{"compound": "orthorhombic HfTa2NbN4", "space_group": "Cmmm", "system": "at 3 GPa", "method": "PBE", "volume [Å³/atom]": 10.9}
{"compound": "rorisite (CaFCl)", "space_group": "P4/nmm", "lab value": "volume = 17.23 Å³/atom (diffraction)", "method": "PBE", "volume [Å³/atom]": 17.8}
{"compound": "CoAgAl2", "space_group": "P4/mmm", "system": "spins alternating (001) planes", "method": "PBEsol", "volume [Å³/atom]": 13.7}
{"compound": "BaSrZr2O6", "space_group": "P4/mmm", "method": "r2SCAN", "volume [Å³/atom]": 14.6}
{"compound": "monoclinic Pb4S2SeTe", "space_group": "Pm", "method": "rev-vdW-DF2", "volume [Å³/atom]": 29.8}
{"compound": "monoclinic Al13Os4", "space_group": "C2/m", "system": "+1.5% uniaxial strain along [100]", "method": "SCAN", "volume [Å³/atom]": 15.2}
{"compound": "InCo3BiS2", "space_group": "R-3m", "system": "+1.5% biaxial strain in the (0001) plane", "method": "MACE-MPA-0 (machine-learned potential)", "volume [Å³/atom]": 17.0}
{"compound": "orthorhombic GaAl2P2Sb", "space_group": "Imm2", "method": "PET-OMat-S (machine-learned potential)", "volume [Å³/atom]": 23.7}
{"compound": "rhombohedral Ga5P4As", "space_group": "R3m", "method": "LDA", "volume [Å³/atom]": 20.4}
{"compound": "tetragonal NbRu", "space_group": "P4/mmm", "lab value": "volume = 15.88 Å³/atom (diffraction)", "method": "PET-OMat-S (machine-learned potential)", "volume [Å³/atom]": 16.1}
{"compound": "tetragonal ZnSiSb2", "space_group": "P4/mmm", "method": "PBE", "volume [Å³/atom]": 22.5}
{"compound": "Al2SiO5", "space_group": "Pnnm", "system": "+1.5% uniaxial strain along [001]", "lab value": "unstrained Al2SiO5 (Pnnm): volume = 10.69 Å³/atom (diffraction)", "method": "rigid-ion Morse (force field)", "volume [Å³/atom]": 10.6}
{"compound": "rhombohedral B2NSb", "space_group": "R3m", "method": "PW91", "volume [Å³/atom]": 12.5}
{"compound": "trigonal Ge2Al2O5", "space_group": "P-3m1", "method": "LDA", "volume [Å³/atom]": 10.6}
{"compound": "orthorhombic Sn", "space_group": "Imma", "lab value": "Sn (I41/amd): volume = 27.05 Å³/atom (diffraction)", "method": "SevenNet-l3i5 (machine-learned potential)", "remark": "doubtful", "volume [Å³/atom]": 28.7}
{"compound": "zinc-blende InN", "lab value": "InN (P63mc): volume = 15.39 Å³/atom (diffraction)", "method": "WC", "volume [Å³/atom]": 15.9}